DFT results

compound & symmetry & system & theory & result & experimental value \\
\hline
Hg3AlF6 & R-3m & - & G0W0 with spin-orbit coupling & theoretical energy band gap 3.82 eV & - \\
Ca & P4_132, No. 213 & - & r²SCAN & formation energy from the elements 0.04 eV/atom & - \\
VZrGe & I4/mmm, No. 139 & - & r²SCAN & volumetric mass density 6.94 g cm⁻³; crystal binding energy relative to isolated atoms 5.50 eV/atom; total DOS at the Fermi energy 0.338 per eV per atom & - \\
CsBi2F7 & C2/m & - & r²SCAN & volume per atom 19.5 Å3/atom & - \\
Ni6K3Ge2P4 & Cm, No. 8 & - & r²SCAN & energy above the convex hull of competing phases 15 meV atom⁻¹; total DOS at the Fermi energy 0.30 per eV per atom & - \\
ThBiY3Se5 & Cmmm, No. 65 & - & r²SCAN+rVV10 & magnetic moment per atom 0.00 μB per atom & - \\
MoCrLiO4 & C2/c, No. 15 & - & r²SCAN+U & maximum local magnetic moment 2.43 μB; saturation magnetic polarisation Js 0.00 T; E(lowest non-FM order) − E(FM) -37 meV per magnetic atom & - \\
VFe2O4 & Imm2, No. 44 & - & r²SCAN & magnetic moment per atom 0.29 μB per atom & VFe2O4 (cubic inverse spinel, Fd-3m): saturation moment per atom 0.1043 μB (powder, 77 K, magnetometry) \\
B2 ZnAu & Pm-3m, No. 221 & (211) face & r²SCAN & γ_surf 0.91 J m-2 & - \\
TcReCa2O6 & P2_1, No. 4 & - & r²SCAN & formation energy from the elements -2.34 eV/atom & - \\
GaPtTi & P6_3/mmc, No. 194 & - & r²SCAN & shear modulus 60 GPa; Young's modulus of elasticity 161 GPa & - \\
Nb2Ag5KO8 & P-4, No. 81 & - & r²SCAN & theoretical minimum direct band gap 1.20 eV & - \\
NiMn4SiP4 & I-42m, No. 121 & - & r²SCAN & maximum local magnetic moment 3.61 μB; saturation magnetic polarisation Js 0.00 T; E(lowest non-FM order) − E(FM) -307 meV per magnetic atom & - \\
Rh3CsSe5 & C2/m, No. 12 & - & r²SCAN+rVV10 & volume per atom 22.3 Å3/atom & - \\
CdBiSbO6 & P312, No. 149 & - & r²SCAN+rVV10 & formation energy from the elements -1.30 eV/atom & - \\
FeCoLaSrO6 & R3, No. 146 & - & r²SCAN & formation energy from the elements -2.42 eV/atom & - \\
Ba2Cu2MgS4 & Fddd & - & r²SCAN+rVV10 & magnetic moment per atom 0.00 μB per atom & - \\
Mn2BaO3 & Immm, No. 71 & - & r²SCAN+rVV10 & maximum local magnetic moment 3.89 μB; saturation magnetic polarisation Js 0.00 T; E(lowest non-FM order) − E(FM) -140 meV per magnetic atom & ordered moment 4.7 μB (for Mn, roughly, at 3 K, by neutron diffraction, on a powder) \\
orthorhombic perovskite VCaO3 & - & - & r²SCAN+U+rVV10 & volume per atom 10.7 Å3/atom & - \\
V2ScMgO6 & P1, No. 1 & - & r²SCAN+U fit to orders & Dsw (energy-mapping method) 93 meV Å² & - \\
ordered RaZr0.5Ti0.5O3 & P4mm, No. 99 & - & r²SCANh & volume per atom 14.4 Å3/atom & - \\
VLaBa10O13 & P4mm, No. 99 & - & r²SCAN+U & magnetic moment per atom 0.00 μB per atom & - \\
BaPO3 & P6_3mc, No. 186 & - & GGA-PBE & volumetric mass density 4.16 g cm⁻³; energy above the convex hull of competing phases 72 meV atom⁻¹; crystal binding energy relative to isolated atoms 5.59 eV/atom & - \\
CuN2O6 & C2/c, No. 15 & - & r²SCAN+rVV10 & maximum local magnetic moment 0.64 μB; saturation magnetic polarisation Js 0.00 T; E(lowest non-FM order) − E(FM) -36 meV per magnetic atom & - \\